| crystal | space group | method | atomic volume [Å³ per atom] | expt. |
|---|---|---|---|---|
| SnSi2CGe2 | Imm2 | PET-OMat-S (machine-learned potential) | 19.7 | - |
| zinc-blende ZnS | - | BLYP | 21.6 | volume 19.78 Å³/atom (diffraction) |
| gallium(III) antimonide | - | PBE+D4 | 28.9 | - |
| ordered Rb0.5K0.5Sr3 | P-6m2 | LDA | 49.0 | - |
| indium aluminum gallium oxide In2AlGaO6 | R3 | MACE-MPA-0+D3(BJ) (machine-learned potential) | 11.4 | - |
| scandium yttrium nitride Sc2YN3 | P-3m1 | SevenNet-0 (machine-learned potential) | 12.6 | - |
| rosiaite-type calcium metaantimonate | - | PBEsol | 13.5 | volume 13.27 Å³/atom (294 K, diffraction) |
| Ti3Nb3Bi2 | R32 | PBEsol | 18.3 | - |
| Ca2Si | Fm-3m | PBE | 30.7 | - |
| zirconium niobium molybdenum nitride Zr3NbMo2N6 | Cm | PBEsol | 11.2 | - |
| sodium bismuth tetrafluoride | R-3m | PBE | 15.7 | - |
| In2PSb | P3m1 | PET-OMat-S+D3(BJ) (machine-learned potential) | 30.2 | - |
| germanium | - | GFN1-xTB (tight binding) | 24.4 | volume 22.64 Å³/atom (298 K, diffraction) |
| intermetallic AgCu2Sn | P2_1/m | PET-OMAD-S (machine-learned potential) | 15.3 | - |
| PtNi3Al4 | Cmmm | PET-OMat-S (machine-learned potential) | 12.7 | - |
| tin platinum sulfide SnPtS4 | P2/m | PET-OMAD-S+D3(BJ) (machine-learned potential) | 18.5 | - |
| CuPt-ordered In0.5Ga0.5Sb | - | PBE | 33.3 | - |
| indium gallium aluminum phosphide In2GaAl2P5 | R3m | PBE | 23.0 | - |
| NaLaGa8 | C2/m | PBE | 21.1 | - |
| barium zirconium titanium oxide Ba2ZrTiO6 | Fm-3m | MACE-MPA-0 (machine-learned potential) | 14.2 | - |
| ZrTaC2 | R-3m | PBE | 12.0 | - |
| InBN2 | P-4m2 | PET-MAD-S 1.6 (machine-learned potential) | 9.9 | - |
| zinc-blende gallium mononitride | - | PET-OMat-S+D3(BJ) (machine-learned potential) | 11.5 | GaN (P63mc): volume 11.52 Å³/atom (diffraction) |
| MnP-type zirconium monotelluride | - | PET-OMAD-S (machine-learned potential) | 23.8 | volume 24.20 Å³/atom (293 K, diffraction) |
| intermetallic CoCu | C2/m | PET-OMat-S (machine-learned potential) | 11.4 | - |
| θ-Al2Cu | I4/mcm | EAM (force field) | 14.7 | volume 14.96 Å³/atom (diffraction) |
| ilmenite cadmium metastannate | R-3 | PBEsol | 13.1 | - |
| WMo2S6 | Cm | PBE+D3(BJ) | 17.2 | - |
| CsRbTl2BrCl5 | Imm2 | PBEsol | 34.7 | - |
| Gd4O4SeS | P2/m | SevenNet-l3i5 (machine-learned potential) | 17.8 | - |
| ferroelectric LiNbO3 | R3c | r2SCAN | 10.6 | volume 10.55 Å³/atom (diffraction) |
| NaCl-type stannous sulfide | - | PET-OMat-S (machine-learned potential) | 25.0 | volume 24.39 Å³/atom (diffraction) |